{"compound": "Sb2SeTe2", "system": "neutral tellurium-on-selenium antisite (Te_Se) in a sheet, 35-atom cell", "method": "DFT-r2SCAN", "remark": "doubtful", "ionization energy [eV]": 5.5}
{"compound": "(11-20)-oriented ordered CdSe0.5Te0.5 surface", "space_group": "No. 156", "system": "6.8 Å film", "method": "PBE0@PBE", "ionization energy [eV]": 6.5}
{"compound": "InGaAlAs3", "system": "film with its surfaces parallel to the (010) planes, about 10 Å thick ({100} on the underlying tetragonal axes), with Sb for the outermost As", "method": "DFT-r2SCAN", "ionization energy [eV]": 4.7}
{"compound": "(110)-oriented ordered Ge0.5Si0.5O2 surface", "space_group": "No. 20", "system": "10.2 Å film", "method": "DFT (LDA)", "ionization energy [eV]": 8.7}
{"compound": "Sb2Se2Te", "space_group": "No. 160", "system": "two-dimensional crystal, 3 layers", "method": "r2SCAN+rVV10", "remark": "doubtful", "ionization energy [eV]": 5.6}
{"compound": "CaV2O6", "space_group": "C2/m", "system": "(010) surface, 3.7 Å film", "method": "DFT-PBE", "ionization energy [eV]": 7.2}
{"compound": "LuTlAsCl", "space_group": "No. 160", "system": "two-dimensional crystal, 4 layers", "method": "PBEsol+D3(BJ)", "remark": "doubtful", "ionization energy [eV]": 5.1}
{"compound": "KAg2AsO4", "space_group": "I-42m", "system": "(100) surface, 14.7 Å film", "method": "r2SCAN+D4", "ionization energy [eV]": 5.4}
{"compound": "(110)-oriented zinc blende CdS surface", "space_group": "No. 216", "system": "18.7 Å film", "method": "DFT-r2SCAN", "ionization energy [eV]": 6.3, "experiment": "CdS (phase not stated): ionisation energy = 6.7 eV (single crystal, (110) face, 1x1 surface)"}
{"compound": "alpha-GeSe", "system": "two-dimensional crystal, 2 layers", "method": "DFT (LDA)", "ionization energy [eV]": 4.4, "experiment": "GeSe (orthorhombic (GeS-type, Pnma)): ionisation energy = 5.47 eV (photoemission)"}
{"compound": "ordered InSe0.5S0.5", "space_group": "No. 160", "system": "two-dimensional crystal, 2 layers", "method": "r2SCAN+rVV10", "remark": "doubtful", "ionization energy [eV]": 6.0}
{"compound": "demicheleite-(I) (BiSI)", "space_group": "No. 62", "system": "(010)-oriented surface, 4.2 Å film", "method": "DFT-PBEsol", "ionization energy [eV]": 6.4, "experiment": "BiSI (Pnma): ionisation energy = 6.1 eV (approximate; BiOI contamination observed on sample surface)"}
{"compound": "(110)-oriented MgO surface", "system": "19.3 Å film", "method": "DFT-PBEsol", "ionization energy [eV]": 4.7, "experiment": "MgO (Fm-3m): ionisation energy = 6.7 eV (MIES)"}
{"compound": "3R-MoSe2", "space_group": "No. 160", "system": "two-dimensional crystal, 2 layers", "method": "optB86b-vdW", "remark": "doubtful", "ionization energy [eV]": 5.2}
{"compound": "AlB3N4", "system": "two-dimensional crystal", "method": "HSE06@PBE", "ionization energy [eV]": 6.4}
{"compound": "(001)-oriented HfWO4 surface", "space_group": "No. 14", "system": "5.1 Å film", "method": "DFT (LDA)", "ionization energy [eV]": 4.8}